Calculated properties

## Cd$_{6}$SSe$_{2}$Te$_{3}$ (P-4m2, No. 115)
HSE06 results
calculated largest energy gap near the Fermi level: 1.319 eV
calculated HOMO-LUMO energy gap ΔE$_{HL}$: 1.319 eV

## BaV2F6 (P-31m), neutral H interstitial, 27-atom cell
HSE12 results
remark: not the ground state
calculated largest energy gap near the Fermi level: 2.882 eV
calculated HOMO-LUMO energy gap ΔE$_{HL}$: 0.457 eV
net μ$_{spin}$ per cell: 17 μ_B
largest atomic spin magnetic moment: 2.424 μ_B

## Hf2ZrSiC4 (P3m1)
r2SCAN+D3(BJ)-ATM results
calculated largest energy gap near the Fermi level: 1.324 eV
calculated HOMO-LUMO energy gap ΔE$_{HL}$: 1.324 eV

## β-As2Te3 (R-3m), P substituting for As, 1 in 14
HISS+SOC results
calculated largest energy gap near the Fermi level: 0.523 eV
calculated HOMO-LUMO energy gap ΔE$_{HL}$: 0.523 eV
experiment: undoped As2Te3 (monoclinic, C2/m): band gap = 1.0 eV (0 K)

## TiSnS4 (P-3m1), Al substituting for Ti, 12.5% Al
HSE06+D3(BJ) results
calculated largest energy gap near the Fermi level: 0.601 eV
calculated HOMO-LUMO energy gap ΔE$_{HL}$: 0.000 eV

## In3GaAl2Sb6 (P2), Tl substituting for Al, 1 in 4
HSE06 results
calculated largest energy gap near the Fermi level: 0.561 eV
calculated HOMO-LUMO energy gap ΔE$_{HL}$: 0.561 eV

## NaMnO$_{4}$ (sodium manganate(VII)) (P2$_{1}$/c, No. 14)
HSE06 results
calculated largest energy gap near the Fermi level: 3.445 eV
calculated HOMO-LUMO energy gap ΔE$_{HL}$: 3.445 eV

## MgCdZn2O4 (P2/m), neutral O vacancy (next to 1 Cd, 2 Mg and 3 Zn), 32-atom cell
r2SCAN-L results
calculated largest energy gap near the Fermi level: 1.359 eV
calculated HOMO-LUMO energy gap ΔE$_{HL}$: 1.359 eV

## Tl$_{2}$PbZrSe$_{4}$ (thallium lead zirconium selenide) (C2/c, No. 15), Sc substitutional on Zr (ScZr), 1 in 4
HSE06 results
calculated largest energy gap near the Fermi level: 1.089 eV
calculated HOMO-LUMO energy gap ΔE$_{HL}$: 0.000 eV

## AgCd$_{2}$AlS$_{4}$ (silver cadmium aluminum sulfide) (I-42m, No. 121), Hg substitutional on Al (HgAl), 1 in 4
r2SCAN+D3(BJ)-ATM results
remark: doubtful: the moment doesn't fit the electron count, so bands are partly filled on this k-mesh
calculated largest energy gap near the Fermi level: 1.491 eV
calculated HOMO-LUMO energy gap ΔE$_{HL}$: 0.000 eV

## La$_{3}$Si$_{2}$N$_{3}$O$_{4}$ (I-4m2, No. 119), neutral N interstitial (N$_{i}$), 60-atom cell
PBEsol results
calculated largest energy gap near the Fermi level: 0.489 eV
calculated HOMO-LUMO energy gap ΔE$_{HL}$: 0.489 eV

## BaAg$_{2}$GeS$_{4}$ (I222, No. 23), neutral Ag on the Ba site (AgBa), 32-atom cell
r2SCAN+SOC results
calculated largest energy gap near the Fermi level: 1.113 eV
calculated HOMO-LUMO energy gap ΔE$_{HL}$: 0.000 eV
experiment: undoped BaAg2GeS4 (tetragonal, I-42m): band gap = 2.12 eV

## Zn3AsBr2I (No. 6)
PBEsol+D3 results
calculated largest energy gap near the Fermi level: 1.523 eV
calculated HOMO-LUMO energy gap ΔE$_{HL}$: 1.523 eV

## K$_{2}$TlSbCl$_{6}$ (R3, No. 146), neutral Cl interstitial (Cl$_{i}$), 30-atom cell
PBEsol results
calculated largest energy gap near the Fermi level: 2.223 eV
calculated HOMO-LUMO energy gap ΔE$_{HL}$: 0.000 eV

## Ga$_{3}$Al$_{2}$As$_{3}$Sb$_{2}$ (C2, No. 5)
MS0 results
calculated largest energy gap near the Fermi level: 0.666 eV
calculated HOMO-LUMO energy gap ΔE$_{HL}$: 0.666 eV

## Ba$_{4}$NiO$_{6}$ (barium nickel oxide) (R-3c, No. 167), neutral Ni interstitial (Ni$_{i}$), 44-atom cell
LDA+U results
calculated largest energy gap near the Fermi level: 1.108 eV
calculated HOMO-LUMO energy gap ΔE$_{HL}$: 1.108 eV

## K$_{2}$PbO$_{2}$ (potassium plumbite) (P-1, No. 2), N substitutional on O (NO) (site 1 of 4), 1 in 16
HSE06 results
calculated largest energy gap near the Fermi level: 2.268 eV
calculated HOMO-LUMO energy gap ΔE$_{HL}$: 2.268 eV
net μ$_{spin}$ per cell: 1 μ_B
largest atomic spin magnetic moment: 0.783 μ_B

## stannite Cu2CdGeSe4 (I-42m), Br substituting for Se, 1 in 16
PBEsol results
calculated largest energy gap near the Fermi level: 0.217 eV
calculated HOMO-LUMO energy gap ΔE$_{HL}$: 0.000 eV
experiment: undoped Cu2CdGeSe4 (α, stannite type, I-42m): band gap = 1.2 eV

## Cd$_{2}$ZnSSe$_{2}$ (Pm, No. 6), I substitutional on Se (ISe) (site 3 of 4), 1 in 8
PBEsol results
calculated largest energy gap near the Fermi level: 0.544 eV
calculated HOMO-LUMO energy gap ΔE$_{HL}$: 0.000 eV

## wurtzstannite copper zinc tin sulphide, Ag substitutional on Zn (AgZn), 1 in 4
HSE06 results
calculated largest energy gap near the Fermi level: 1.198 eV
calculated HOMO-LUMO energy gap ΔE$_{HL}$: 0.000 eV

## BaLaCuS$_{2}$Se (Cmcm, No. 63), neutral S interstitial (S$_{i}$), 36-atom cell
PBEsol results
calculated largest energy gap near the Fermi level: 1.204 eV
calculated HOMO-LUMO energy gap ΔE$_{HL}$: 1.204 eV

## Zn2STe (R3m), neutral Te vacancy (site 2 of 2), 32-atom cell
DSH results
calculated largest energy gap near the Fermi level: 1.429 eV
calculated HOMO-LUMO energy gap ΔE$_{HL}$: 1.429 eV
experiment: undoped ZnS0.5Te0.5 (alloy): band gap = 2.36 eV

## ordered Mg$_{0.25}$Cd$_{0.75}$Te (Pmm2, No. 25), Ga substitutional on Cd (GaCd) (site 1 of 2), 1 in 12
PBEsol results
calculated largest energy gap near the Fermi level: 0.809 eV
calculated HOMO-LUMO energy gap ΔE$_{HL}$: 0.000 eV

## ZnIn2SSe3 (P1)
HSE06 results
calculated largest energy gap near the Fermi level: 2.059 eV
calculated HOMO-LUMO energy gap ΔE$_{HL}$: 2.059 eV

## ordered InP$_{0.5}$As$_{0.5}$ (I2$_{1}$2$_{1}$2$_{1}$, No. 24)
HSE06 results
calculated largest energy gap near the Fermi level: 0.843 eV
calculated HOMO-LUMO energy gap ΔE$_{HL}$: 0.843 eV

## Ni$_{2}$Mn$_{3}$O$_{8}$ (nickel manganese oxide) (C2/m, No. 12), Cu substitutional on Ni (CuNi), 1 in 8
HSE06 results
calculated largest energy gap near the Fermi level: 3.018 eV
calculated HOMO-LUMO energy gap ΔE$_{HL}$: 3.018 eV
net μ$_{spin}$ per cell: 21 μ_B
largest atomic spin magnetic moment: 2.724 μ_B

## PdSnSe$_{4}$ (palladium tin selenide), neutral Se on the Sn site (SeSn) in a sheet, 36-atom cell
HSEsol results
calculated largest energy gap near the Fermi level: 1.241 eV
calculated HOMO-LUMO energy gap ΔE$_{HL}$: 1.241 eV

## In4Al3P7 (R3m)
HSE06 results
calculated largest energy gap near the Fermi level: 1.781 eV
calculated HOMO-LUMO energy gap ΔE$_{HL}$: 1.781 eV

## In$_{6}$WO$_{12}$ (indium tungsten oxide) (R-3, No. 148)
PBE0@PBE results
calculated largest energy gap near the Fermi level: 4.328 eV
calculated HOMO-LUMO energy gap ΔE$_{HL}$: 4.328 eV

## Ga$_{2}$AlN$_{3}$ (gallium aluminum nitride) (P31m, No. 157), In substitutional on Ga (InGa) (site 1 of 2), 1 in 12
SCAN+rVV10 results
calculated largest energy gap near the Fermi level: 2.719 eV
calculated HOMO-LUMO energy gap ΔE$_{HL}$: 2.719 eV
experiment: Ga2AlN3 (alloy, P63mc): band gap = 4.09 eV (film, photoluminescence peak)

## Cd$_{4}$MnS$_{5}$ (cadmium manganese sulfide) (I-4, No. 82), P substitutional on S (PS) (next to 3 Cd and 1 Mn), 1 in 15
HSE06 results
calculated largest energy gap near the Fermi level: 0.934 eV
calculated HOMO-LUMO energy gap ΔE$_{HL}$: 0.732 eV
net μ$_{spin}$ per cell: 14 μ_B
largest atomic spin magnetic moment: 4.457 μ_B

## Cd$_{2}$HgZn$_{3}$S$_{6}$ (cadmium mercury zinc sulfide) (P3m1, No. 156)
RS-DDH results
calculated largest energy gap near the Fermi level: 2.036 eV
calculated HOMO-LUMO energy gap ΔE$_{HL}$: 2.036 eV